DFT results

Ti3MoRu3Co (space group P4mm), (100) in-plane biaxial strain of +2%
functional: HSE06 hybrid DFT
calculated energy band gap: 0.00 eV

Cs2Rh2NiS4 (space group Cmme)
functional: PBEsol+DMFT
calculated energy band gap: 0.00 eV

Be2Ge2PSbAs2 (space group P1), ordered P1 structure with 58% unlike-atom pairs
functional: DFT (PBEsol)
remark: doubtful: it relaxed to a cell whose proportions differ from the given one's by over 8%
calculated energy band gap: 0.00 eV

β-As2Te3 (space group R-3m), +2.25% biaxial strain in the (0001) plane
functional: HSE12
calculated energy band gap: 0.36 eV
lab value: unstrained As2Te3 (C2/m): band gap = 1.0 eV (298 K)

Hg3Zn5S6Se2 (space group P3m1), +1.6% biaxial strain in the (0001) plane, other dimensions held
functional: HSE06 hybrid DFT
calculated energy band gap: 0.78 eV

MoRu2Al6 (space group Fmmm)
functional: optB88-vdW
calculated energy band gap: 0.00 eV

InF3 (space group R-3c), (0001) in-plane biaxial strain of +1.5%
functional: PBE0@PBE
calculated energy band gap: 7.07 eV
lab value: unstrained InF3 (R-3c): band gap = 8.2 eV

As4Se2S3 (space group C2/c), -3.6% axial strain along [100] at fixed cross-section
functional: HSE06+D3(BJ)
calculated energy band gap: 1.23 eV

WP2 (space group Cmc21)
functional: AM05
calculated energy band gap: 0.00 eV
lab value: band gap = 0 eV (a metal, no gap)

NbSnPtTe6 (space group R3), (0001) in-plane biaxial strain of +2%
functional: HSE06 hybrid DFT
calculated energy band gap: 0.00 eV

C13H6F4O4Te (space group P2_12_12_1)
functional: DD-RSH-CAM
calculated energy band gap: 4.62 eV

FePd2Cu (space group I4/mmm), spins 90° spiral
functional: DFT (PBEsol)
calculated energy band gap: 0.00 eV

CrCu4 (space group P-1)
functional: BEEF-vdW
remark: not the ground state
calculated energy band gap: 0.00 eV

Ta2O5 (space group Pmmn), [100] axis strained uniaxially by +0.5%
functional: HSE06 hybrid DFT
calculated energy band gap: 3.55 eV
lab value: unstrained Ta2O5 (phase not stated): band gap = 3.9 eV

TaW3Se8 (space group P-6m2), -1% uniaxial strain along [11-20]
functional: HSE06+D3(BJ)
calculated energy band gap: 0.00 eV

Sr3Bi2S6 (space group R-3m)
functional: rev-vdW-DF2
calculated energy band gap: 0.99 eV

Ir2Pd2CoNi3Si4 (space group Fmm2), C2 ordering
functional: HSE06 hybrid DFT
calculated energy band gap: 0.00 eV

Ir3WO8 (space group Immm)
functional: HSE06 hybrid DFT
calculated energy band gap: 0.00 eV

VAu3 (space group Pm-3m), spins tetrahedral
functional: DFT-LDA
calculated energy band gap: 0.00 eV

Ni2GeSe4 (space group Fd-3m)
functional: LAK
calculated energy band gap: 0.00 eV

GaBN2 (space group P-4m2)
functional: GW (G0W0@HSE06)
calculated energy band gap: 4.82 eV

W2CoAl3 (space group R-3m), (0001) in-plane biaxial strain of +3%
functional: BLYP
calculated energy band gap: 0.00 eV

Al2PAs (space group P-3m1)
functional: HSE12s
calculated energy band gap: 0.00 eV

wurtsalt ZnZrN2 (space group P3m1)
functional: BLYP
calculated energy band gap: 2.12 eV